zinc-blende indium phosphide in F-43m, -1.2% uniaxial strain parallel to [110] | TPSS | hole eff. mass (directional harmonic avg.): 0.118 m_0 [observed: unstrained InP (F-43m): hole mass = 0.56 m_e (300 K)]
B3 aluminum phosphide | PBEsol | hole eff. mass (directional harmonic avg.): 0.344 m_0
wurtzite zinc sulfide in P63mc, biaxial ε_∥ = +2%, (0001) plane | PBEsol | hole eff. mass (directional harmonic avg.): 0.369 m_0 | strain energy: 6.601 meV atom⁻¹ | direction-averaged in-plane stress σ_ip (positive for tension): 2.978 GPa [observed: unstrained ZnS (P63mc): hole mass = 1.4 m_e (along c, top)]
cubic rubidium telluride | PBEsol (remark: doubtful) | hole eff. mass (directional harmonic avg.): 2.156 m_0
trigonal MgLi2O2 in P-3m1 | LDA | hole eff. mass (directional harmonic avg.): 1.228 m_0
wurtzite BP in P63mc, at 4 GPa | PBE+D3 | hole eff. mass (directional harmonic avg.): 0.372 m_0
cubic boron arsenide, at 2.5 gigapascals | PBE | hole eff. mass (directional harmonic avg.): 0.232 m_0
InGaAlP3 in P3m1 | r2SCAN+D3(BJ) | hole eff. mass (directional harmonic avg.): 0.276 m_0 | isotropic shear modulus μ (Hill approximation): 45.88 GPa | Young's modulus (Voigt–Reuss–Hill average): 116.5 GPa | elastic modulus C11: 152.1 GPa | elastic modulus C12: 52.54 GPa
cubic SrPb3F8 in Pm-3m | PBEsol (remark: doubtful) | hole eff. mass (directional harmonic avg.): 4.009 m_0
tetragonal MgHgS2 in P-4m2, biaxial ε_∥ = +1%, (001) plane | PBE | hole eff. mass (directional harmonic avg.): 0.358 m_0 | strain energy: 0.694 meV atom⁻¹ | direction-averaged in-plane stress σ_ip (positive for tension): 0.465 GPa
NaCl-type strontium sulfide, biaxial ε_∥ = +1.5%, (001) plane | PBEsol | hole eff. mass (directional harmonic avg.): 0.510 m_0 | isotropic shear modulus μ (Hill approximation): 32.85 GPa | Young's modulus (Voigt–Reuss–Hill average): 80.12 GPa | strain energy: 4.657 meV atom⁻¹ | direction-averaged in-plane stress σ_ip (positive for tension): 1.841 GPa
1T-tin disulfide, biaxial ε_∥ = +1%, (0001) plane | optB86b-vdW | hole eff. mass (directional harmonic avg.): 0.573 m_0 | strain energy: 1.896 meV atom⁻¹ | direction-averaged in-plane stress σ_ip (positive for tension): 1.368 GPa
tetragonal GaAl2P3 in I-4m2, +0.8% uniaxial strain parallel to [001] | LDA | hole eff. mass (directional harmonic avg.): 0.307 m_0 | strain energy: 0.358 meV atom⁻¹ | σ (uniaxial, tension positive): 0.723 GPa
hexagonal ScAuO2 in P63/mmc | LDA | hole eff. mass (directional harmonic avg.): 0.606 m_0
layered alpha-lithium aluminate, biaxial ε_∥ = +0.8%, (11-20) plane | PBE (remark: doubtful) | hole eff. mass (directional harmonic avg.): 1.721 m_0
rhombohedral KO3Br in R3m, biaxial ε_∥ = +1.2%, (0001) plane | LDA | hole eff. mass (directional harmonic avg.): 1.565 m_0 | strain energy: 0.835 meV atom⁻¹ | direction-averaged in-plane stress σ_ip (positive for tension): 0.699 GPa
chalcopyrite-type LiPN2 | r2SCAN | hole eff. mass (directional harmonic avg.): 1.220 m_0
nitratine (NaNO3) in R-3c | LDA (remark: doubtful) | hole eff. mass (directional harmonic avg.): 5.975 m_0
O3-NaScO2 in R-3m | PBE | hole eff. mass (directional harmonic avg.): 0.998 m_0
3C-silicon carbide in F-43m, +2% strain along the [110] axis, no transverse cell relaxation | PBE | hole eff. mass (directional harmonic avg.): 0.501 m_0 [observed: unstrained SiC (3C, F-43m): hole mass = 0.45 m_e]
hexagonal KZnP in P-6m2, using the KZnAs cell parameters | PBEsol | hole eff. mass (directional harmonic avg.): 0.210 m_0
rock-salt CaO in Fm-3m, at 8 GPa | LDA | hole eff. mass (directional harmonic avg.): 0.779 m_0 | isotropic shear modulus μ (Hill approximation): 99.18 GPa | Young's modulus (Voigt–Reuss–Hill average): 247.7 GPa | elastic modulus C11: 342.4 GPa | elastic modulus C12: 75.33 GPa [observed: CaO (Fm-3m) at ambient pressure: Young's modulus = 181 GPa (polycrystal, 273 K), C12 = 60 GPa; CaO (lime, Fm-3m) at ambient pressure: shear modulus = 80.59 GPa (298 K), C11 = 224 GPa (single crystal, 298 K)]
trigonal YScGaN3 in P3m1, biaxial ε_∥ = -0.75%, (0001) plane | rVV10 | hole eff. mass (directional harmonic avg.): 0.621 m_0
rock-salt barium sulfide in Fm-3m, biaxial ε_∥ = -1.5%, (111) plane | PBEsol | hole eff. mass (directional harmonic avg.): 0.550 m_0 | isotropic shear modulus μ (Hill approximation): 26.63 GPa | Young's modulus (Voigt–Reuss–Hill average): 67.82 GPa | strain energy: 3.458 meV atom⁻¹ | direction-averaged in-plane stress σ_ip (positive for tension): -1.116 GPa
rock-salt ZnO in Fm-3m, at 12 GPa | PBEsol (remark: doubtful) | hole eff. mass (directional harmonic avg.): 0.735 m_0 [observed: ZnO (wurtzite, P63mc) at ambient pressure: hole mass = 0.59 m_e]
rhombohedral MgZnSe2 in R3m | GLLB-SC | hole eff. mass (directional harmonic avg.): 0.394 m_0
hexagonal LiBaAs in P-6m2, at 1.5 gigapascals | LDA (VWN) | hole eff. mass (directional harmonic avg.): 0.130 m_0
rock-salt calcium selenide, +2.25% uniaxial strain parallel to [001] | PBE | hole eff. mass (directional harmonic avg.): 0.406 m_0 | strain energy: 3.762 meV atom⁻¹ | σ (uniaxial, tension positive): 1.920 GPa
In2AlP3 in I-4m2 | PBEsol | hole eff. mass (directional harmonic avg.): 0.207 m_0
orthorhombic HInO2 in Pmn21 | PBE (remark: doubtful) | hole eff. mass (directional harmonic avg.): 1.728 m_0
c-boron nitride, biaxial ε_∥ = -3%, (110) plane | PBEsol | hole eff. mass (directional harmonic avg.): 0.522 m_0 | strain energy: 36.58 meV atom⁻¹ | direction-averaged in-plane stress σ_ip (positive for tension): -34.50 GPa
AlBN2 in R3m | PBEsol (remark: doubtful) | hole eff. mass (directional harmonic avg.): 0.698 m_0